Compound, Space group, Case, Method, Remark, E_form [eV per atom], experiment
SnHfS3, Pnma, -, DFT (LDA), -, -1.25, -
Mg2GeSiO6, Cc, -, rSCAN, doubtful: it includes the strain energy of another functional's geometry, -2.75, -
ScSbSe2Te, R3m, "two-dimensional (2D) nanosheet, layer number N = 1", DFT (LDA), doubtful: it includes the strain energy of another functional's geometry, -0.77, -
cuprite Cu2O, -, -, SevenNet-l3i5+D3(BJ) (machine-learned potential), -, -0.33, formation enthalpy = -168.6 kJ/mol (cubic)
B2 RuAl, Pm-3m, -, DFT (PBE), -, -0.64, "formation enthalpy = -124 kJ/mol (give or take 0.017, by direct synthesis calorimetry)"
Al3NP2, Pm, -, MACE-MPA-0 (machine-learned potential), -, -0.74, -
CoRu, Cmcm, -, DFT (PBEsol), -, 0.13, -
CoSe, P4/nmm, -, MACE-MPA-0 (machine-learned potential), doubtful: it includes the strain energy of another functional's geometry, -0.23, CoSe (P63/mmc): formation enthalpy = -14.6 kcal/mol (298 K)
Ti2SiGe, C2/m, -, DFT (PBEsol), -, -0.58, -
SrTiTe3, P63/mmc, -, DFT (r2SCAN), -, -1.10, -
Ga4AlSb5, Imm2, -, optB88-vdW, -, -0.19, -
PtNiGeSi, Pmn2_1, -, SevenNet-0 (machine-learned potential), -, -0.51, -
GaTa4Se8, F-43m, -, MACE-MPA-0 (machine-learned potential), -, -0.78, -
M'-type LuTaO4, -, -, DFT (PBEsol), -, -3.32, -
SnSi2Ge3, P3m1, -, WC, doubtful: it includes the strain energy of another functional's geometry, 0.07, -
Co4HfZrSi4, Cmmm, -, DFT (PBEsol), -, -0.87, -
cassiterite (SnO2), -, -, DFT (PBE), -, -1.64, formation enthalpy = -138.8 kcal/mol (rutile)
TiTaNbC3, P3m1, -, DFT (LDA), -, -0.78, -
Cs2NaTaS4, Fddd, -, MACE-MPA-0 (machine-learned potential), -, -1.26, -
Sr2ZrTiO6, Fm-3m, -, WC, -, -3.28, -
MgZn2O3, Cmc2_1, -, DFT (PBE), -, -1.83, -
Sc3AlN4, Pm-3m, -, revTPSS, doubtful: it includes the strain energy of another functional's geometry, -1.71, -
Ge2BiSb3Te2Se6, Cm, -, optB88-vdW, doubtful: it includes the strain energy of another functional's geometry, -0.15, -
Cd12S9TeSe2, P31m, -, DFT (PBEsol), -, -0.57, -
Ta3NbS8, -, sheet, PET-OMat-S (machine-learned potential), -, -1.06, -
PdPtGe2, Pmn2_1, -, DFT (PBE), -, -0.48, -
HfSeTe, P3m1, "two-dimensional (2D) nanosheet, layer number N = 1", rev-vdW-DF2, -, -0.99, -
Ga2AlBP4, Cm, -, DFT (PBEsol), -, -0.32, -
Li3Ag2F5, Immm, -, SevenNet-0 (machine-learned potential), doubtful: it relaxed to a cell whose proportions differ from the given one's by over 8%, -2.04, -
CaCu5, P6/mmm, -, PET-OMAD-S (machine-learned potential), -, -0.11, -
Si5CGe4, R3m, -, DFT (LDA), doubtful: it includes the strain energy of another functional's geometry, 0.25, -
Fe3Co2Ni3, P-4m2, -, DFT (LDA), doubtful: it includes the strain energy of another functional's geometry, 0.00, -